First-principles data

When triclinic scandium dioxide [P-1] is calculated with DFT-r2SCAN, the a-axis length is 3.483 Å, the b-axis length is 5.237 Å, the c lattice constant is 6.076 Å, the density is 3.892 g/cm³, the ⟨dNN⟩ is 1.906 Å and the shortest Sc–neighbor distance in the first coordination shell is 2.036 Å. When tetragonal InAl₃P₂As₂ [P-4m2] (+1% [110] uniaxial strain) is calculated with DFT-r2SCAN, the a-axis length is 4.025 Å, the c lattice constant is 11.33 Å, the density is 3.688 g/cm³, the ⟨dNN⟩ is 2.439 Å, the shortest Al–neighbor distance in the first coordination shell is 2.403 Å and the maximum first-shell bond length around aluminum is 2.445 Å. When Al4PAs3 [R3m] (+2% biaxial strain in the (0001) plane) is calculated with DFT-r2SCAN, the a-axis length is 4.057 Å, the c lattice constant is 38.60 Å, the density is 3.292 g/cm³, the ⟨dNN⟩ is 2.436 Å, the shortest As–neighbor distance in the first coordination shell is 2.458 Å and the maximum first-shell bond length around arsenic is 2.476 Å. We ran DFT-PBEsol on orthorhombic palladium diselenide [Pbca] (-2% [100] uniaxial strain) and found that its a-axis length is 6.211 Å, its b-axis length is 6.026 Å, its c lattice constant is 6.193 Å, its density is 7.575 g/cm³, its ⟨dNN⟩ is 2.477 Å and its shortest Pd–neighbor distance in the first coordination shell is 2.534 Å. Experiment gives PdSe2 (Pbca) a = 5.741, b = 5.866, c = 7.691 Å (powder, on the paper's own axes). Experiment gives unstrained PdSe2 (distorted pyrite-type orthorhombic, Pbca) a density of 6.77 g/cm³. When Sn2Pb3Si3 [Cmm2] (+1% biaxial strain in the (001) plane) is calculated with DFT-r2SCAN, the a-axis length is 8.864 Å, the b-axis length is 8.958 Å, the c lattice constant is 6.302 Å, the density is 6.261 g/cm³, the ⟨dNN⟩ is 2.606 Å and the shortest Si–neighbor distance in the first coordination shell is 2.456 Å. When tetragonal ordered LiCl₀.₅Br₀.₅ [P-4m2] is calculated with DFT-r2SCAN, the a-axis length is 4.010 Å, the c lattice constant is 5.629 Å, the density is 2.370 g/cm³, the ⟨dNN⟩ is 2.421 Å, the shortest Br–neighbor distance in the first coordination shell is 2.513 Å and the maximum first-shell bond length around bromine is 2.513 Å. When Sc2AlN3 [Immm] (+1.2% uniaxial strain along [010]) is calculated with DFT-HSE06, the a-axis length is 3.058 Å, the b-axis length is 4.486 Å, the c lattice constant is 9.159 Å, the density is 4.200 g/cm³, the ⟨dNN⟩ is 2.122 Å and the shortest Al–neighbor distance in the first coordination shell is 2.087 Å. When hexagonal La₂GaAl₂Ge [P-6m2] is calculated with DFT-r2SCAN, the a-axis length is 4.319 Å, the c lattice constant is 8.960 Å, the density is 5.439 g/cm³, the ⟨dNN⟩ is 2.779 Å, the shortest Ga–neighbor distance in the first coordination shell is 2.494 Å and the maximum first-shell bond length around gallium is 2.494 Å. We ran DFT-HSE06 on orthorhombic ordered Sn₀.₅Ge₀.₅O₂ [Pmmm] and found that its a-axis length is 3.032 Å, its b-axis length is 6.487 Å, its c lattice constant is 6.532 Å, its density is 6.601 g/cm³ and its ⟨dNN⟩ is 1.941 Å. We ran DFT-r2SCAN on monoclinic NaSr₂LaSe₄ [P2/m] (biaxially strained by -1.5% in the (001) plane) and found that its a-axis length is 7.407 Å, its b-axis length is 4.340 Å, its c lattice constant is 7.618 Å, its density is 4.667 g/cm³, its ⟨dNN⟩ is 3.023 Å and its shortest Se–neighbor distance in the first coordination shell is 2.986 Å. We ran DFT-r2SCAN on orthorhombic BiSbO₃ [Pna2₁] (+3% [100] uniaxial strain) and found that its a-axis length is 5.708 Å, its b-axis length is 12.65 Å, its c lattice constant is 4.972 Å, its density is 7.006 g/cm³, its ⟨dNN⟩ is 2.020 Å and its shortest Sb–neighbor distance in the first coordination shell is 1.967 Å. When Ba5P4 [Cmce] (+1.5% biaxial strain in the (001) plane) is calculated with DFT-r2SCAN, the a-axis length is 16.88 Å, the b-axis length is 8.522 Å, the c lattice constant is 8.409 Å, the density is 4.452 g/cm³, the ⟨dNN⟩ is 3.043 Å and the shortest Ba–neighbor distance in the first coordination shell is 3.248 Å. In experiments on Ba5P4 (Cmce), a = 16.521, b = 8.342, c = 8.422 Å (on the paper's own axes). We ran DFT-HSE06 on tetragonal MgHgZn₂Se₄ [P-4m2] (biaxially strained by -1.5% in the (001) plane) and found that its a-axis length is 4.088 Å, its c lattice constant is 12.04 Å, its density is 5.542 g/cm³, its ⟨dNN⟩ is 2.507 Å, its shortest Mg–neighbor distance in the first coordination shell is 2.561 Å and its maximum first-shell bond length around magnesium is 2.561 Å. We ran DFT-r2SCAN on tetragonal SnSi₅ [I-4m2] and found that its a-axis length is 3.969 Å, its c lattice constant is 16.95 Å, its density is 3.223 g/cm³, its ⟨dNN⟩ is 2.408 Å, its shortest Sn–neighbor distance in the first coordination shell is 2.549 Å and its maximum first-shell bond length around tin is 2.549 Å. When cubic BaSrAgBi [F-43m] (biaxially strained by +3% in the (111) plane) is calculated with DFT-HSE06, the a-axis length is 8.379 Å, the density is 6.127 g/cm³, the ⟨dNN⟩ is 3.495 Å, the shortest Ag–neighbor distance in the first coordination shell is 3.468 Å, the maximum first-shell bond length around silver is 3.680 Å and the strain along the (111) plane normal is -1.821 %. When orthorhombic LaTi₂Co₂ [Fmmm] is calculated with DFT-r2SCAN, the a-axis length is 5.926 Å, the b-axis length is 5.933 Å, the c lattice constant is 10.02 Å, the density is 6.649 g/cm³, the ⟨dNN⟩ is 2.595 Å and the average nearest-neighbor distance around Co (CN = 5) is 2.455 Å. We ran DFT-PBEsol on tetragonal EuZn [P4/mmm] and found that its a-axis length is 3.647 Å, its c lattice constant is 3.654 Å, its density is 7.428 g/cm³ and its ⟨dNN⟩ is 3.160 Å. When tetragonal InGaB₂N₄ [I-42m] (biaxially strained by +0.8% in the (110) plane) is calculated with DFT-r2SCAN, the a-axis length is 4.096 Å, the c lattice constant is 8.905 Å, the density is 5.830 g/cm³, the ⟨dNN⟩ is 1.754 Å, the shortest Ga–neighbor distance in the first coordination shell is 1.946 Å and the maximum first-shell bond length around gallium is 1.953 Å. When orthorhombic BaCu₃O₄ [Cmmm] is calculated with DFT-r2SCAN, the a-axis length is 5.508 Å, the b-axis length is 10.97 Å, the c lattice constant is 3.954 Å, the density is 5.447 g/cm³ and the ⟨dNN⟩ is 2.029 Å. Experiment gives it a = 5.5, b = 10.98 Å (X-ray diffraction, on the paper's own axes). We ran HSE06+D3 on GaBrI2 [C2/m] (at 3 GPa) and found that its a-axis length is 12.61 Å, its b-axis length is 7.023 Å, its c lattice constant is 7.694 Å, its density is 4.951 g/cm³, its ⟨dNN⟩ is 2.455 Å and its shortest I–neighbor distance in the first coordination shell is 2.450 Å. When orthorhombic WNbS₂Se₂ [Amm2] is calculated with r²SCAN+D3(BJ), the a-axis length is 12.56 Å, the b-axis length is 3.316 Å, the c lattice constant is 5.742 Å, the density is 6.925 g/cm³, the ⟨dNN⟩ is 2.499 Å and the average nearest-neighbor distance around W (CN = 6) is 2.531 Å. We ran DFT-r2SCAN on tetragonal Zr₂TiAu [P4/mmm] and found that its a-axis length is 3.150 Å, its c lattice constant is 8.075 Å, its density is 8.853 g/cm³, its ⟨dNN⟩ is 3.000 Å, its shortest Au–neighbor distance in the first coordination shell is 2.994 Å and its maximum first-shell bond length around gold is 3.150 Å. We ran DFT-r2SCAN on cubic CaAg₂In [Fm-3m] (at a pressure of 3 GPa) and found that its a-axis length is 6.902 Å, its density is 7.487 g/cm³, its ⟨dNN⟩ is 2.989 Å, its shortest Ag–neighbor distance in the first coordination shell is 2.989 Å, its maximum first-shell bond length around silver is 2.989 Å and its change in cell volume is -4.259 %. We ran DFT-r2SCAN on SnGe2N4 [Imma] (+1% biaxial strain in the (010) plane) and found that its a-axis length is 6.062 Å, its b-axis length is 6.017 Å, its c lattice constant is 8.576 Å, its density is 6.795 g/cm³, its ⟨dNN⟩ is 1.970 Å and its shortest N–neighbor distance in the first coordination shell is 1.900 Å. We ran DFT-r2SCAN on MoRu2Ni [P-6m2] (at 1.5 GPa) and found that its a-axis length is 2.713 Å, its c lattice constant is 8.379 Å, its density is 11.09 g/cm³, its ⟨dNN⟩ is 2.584 Å, its shortest Ru–neighbor distance in the first coordination shell is 2.552 Å and its maximum first-shell bond length around ruthenium is 2.713 Å. We ran DFT-HSE06 on monoclinic ordered CdS₀.₂₅Se₀.₇₅ [Pm] (biaxially strained by +1.6% in the (001) plane) and found that its a-axis length is 7.122 Å, its b-axis length is 4.370 Å, its c lattice constant is 7.330 Å, its density is 5.231 g/cm³, its ⟨dNN⟩ is 2.617 Å and its shortest S–neighbor distance in the first coordination shell is 2.567 Å. We ran DFT-r2SCAN on rhombohedral ordered Ga₀.₅Al₀.₅Sb [R3m] (at a pressure of 1 GPa) and found that its a-axis length is 4.331 Å, its c lattice constant is 21.20 Å, its density is 4.920 g/cm³, its ⟨dNN⟩ is 2.648 Å, its shortest Sb–neighbor distance in the first coordination shell is 2.644 Å and its maximum first-shell bond length around antimony is 2.662 Å. We ran HSE06+D3 on trigonal Sr₂CdI₆ [P-31m] (at a pressure of 3 GPa) and found that its a-axis length is 7.655 Å, its c lattice constant is 6.619 Å, its density is 5.186 g/cm³, its ⟨dNN⟩ is 3.034 Å, its shortest Cd–neighbor distance in the first coordination shell is 2.991 Å and its maximum first-shell bond length around cadmium is 2.991 Å. When In2Al3As3P2 [R3m] (at 4.5 GPa) is calculated with DFT-r2SCAN, the a-axis length is 4.006 Å, the c lattice constant is 49.00 Å, the density is 4.368 g/cm³, the ⟨dNN⟩ is 2.395 Å, the shortest Al–neighbor distance in the first coordination shell is 2.319 Å and the maximum first-shell bond length around aluminum is 2.438 Å. We ran DFT-r2SCAN on tetragonal TaNb₂P₃ [I4₁md] and found that its a-axis length is 3.332 Å, its c lattice constant is 34.36 Å, its density is 8.003 g/cm³ and its ⟨dNN⟩ is 2.536 Å. We ran DFT-HSE06 on ScCd3AlO6 [R3m] (at 8 GPa) and found that its a-axis length is 3.299 Å, its c lattice constant is 44.28 Å, its density is 6.028 g/cm³, its ⟨dNN⟩ is 2.023 Å, its shortest Al–neighbor distance in the first coordination shell is 1.824 Å and its maximum first-shell bond length around aluminum is 1.905 Å. When monoclinic InSbSe₂Te [Cm] is calculated with r²SCAN+D3(BJ), the a-axis length is 7.038 Å, the b-axis length is 4.067 Å, the c lattice constant is 9.811 Å, the density is 6.174 g/cm³, the ⟨dNN⟩ is 2.832 Å and the average nearest-neighbor distance around Sb (CN = 6) is 2.976 Å.